DFT results

* In$_2$Ga$_2$AsSb$_3$ (space group P$\bar{4}$m2): r2SCAN+SOC volume 30.3 Å³ per atom
* BaAu$_2$SnO$_2$Se$_2$ (space group C2): r2SCAN meta-GGA volume 26.3 Å³ per atom
* wolframite InNbO$_4$, at 2 GPa: HSE06 hybrid DFT volume 11.9 Å³ per atom; vs experiment: InNbO4 (P2/c) at ambient pressure: volume 11.96 Å³/atom (diffraction)
* alpha-BiB3O6 (space group C2): DFT (PBEsol) volume 11.6 Å³ per atom; vs experiment: volume 11.13 Å³/atom (diffraction)
* Hf$_2$NbAs (space group P4/mmm): DFT (PBEsol) volume 18.4 Å³ per atom
* Mg$_4$HfSiO$_8$ (space group F$\bar{4}$3m): DFT (PBEsol) volume 10.5 Å³ per atom
* CsYIn$_2$I$_6$ (space group R3): MACE-MPA-0 (machine-learned potential) volume 53.1 Å³ per atom
* Sc$_2$V$_2$O$_7$ (space group C2/m): PET-OMat-S (machine-learned potential) volume 13.3 Å³ per atom
* Sc$_2$Se$_2$Te (space group Immm): r2SCAN+rVV10 volume 26.6 Å³ per atom
* TiPd5Sb (space group P4/mmm): HSE06 hybrid DFT volume 16.6 Å³ per atom
* defect chalcopyrite CdGa$_2$Se$_4$ (space group I$\bar{4}$): PET-OMat-S (machine-learned potential) volume 27.1 Å³ per atom; vs experiment: volume 25.28 Å³/atom (diffraction)
* KSnFI$_2$ (space group P2$_1$/m), biaxially strained by +3% in the (001) plane: r2SCAN+D3(BJ) volume 32.7 Å³ per atom
* TiNbGe$_2$Si$_2$ (space group C2): HSE06 hybrid DFT volume 15.0 Å³ per atom
* B$_4$P$_2$AsSb (space group Pmm2), at 15 GPa: GFN1-xTB (tight binding) volume 12.2 Å³ per atom
* cubic TiS$_2$ (space group Fd$\bar{3}$m): PBEsol0 volume 18.9 Å³ per atom; vs experiment: TiS2 (C2/m): volume 39.12 Å³/atom (diffraction)
* ordered K$_2$Se$_{0.5}$Te$_{0.5}$ (space group R$\bar{3}$m): r2SCAN meta-GGA volume 41.6 Å³ per atom
* SnHfGe2O7 (space group C2): MACE-MPA-0 (machine-learned potential) volume 14.0 Å³ per atom
* In2Al2PSbAs2 (space group Pm): HSE06 hybrid DFT volume 26.3 Å³ per atom
* Zr$_3$Ti$_2$Cu (space group P4/mmm): MACE-MPA-0 (machine-learned potential) volume 19.3 Å³ per atom
* Ta$_4$HfNb$_3$C$_4$ (space group P1): HSE06 hybrid DFT volume 14.1 Å³ per atom
* TiVC (space group P4/nmm): SCAN volume 11.6 Å³ per atom
* InSbO$_3$ (space group R3m): DFT (PBEsol) volume 15.7 Å³ per atom
* Ba$_4$SbCl$_5$ (space group Immm): BLYP volume 41.3 Å³ per atom
* Hf4SiC2S (space group P-6m2): AM05 volume 14.8 Å³ per atom
* PbSnSe$_2$ (space group P4/mmm): r2SCAN meta-GGA volume 28.4 Å³ per atom
* Ca2CuO3 (space group Immm): r2SCAN meta-GGA volume 12.5 Å³ per atom; vs experiment: volume 12.56 Å³/atom (diffraction)
* CSi7 (space group Cm): HSE06 hybrid DFT volume 17.2 Å³ per atom
* Zn$_3$CdAs$_4$O$_{14}$ (space group P1): DFT (PBEsol) volume 12.3 Å³ per atom
* Sc$_2$GeSe (space group R$\bar{3}$m): SCAN volume 20.8 Å³ per atom
* IrRh (space group P$\bar{6}$m2): r2SCAN meta-GGA volume 14.1 Å³ per atom
* GaPbIO$_6$ (space group P312), biaxially strained by +0.5% in the (0001) plane: r2SCAN meta-GGA volume 14.0 Å³ per atom
* PbTi$_2$O$_5$ (space group C2): Hartree-Fock volume 12.7 Å³ per atom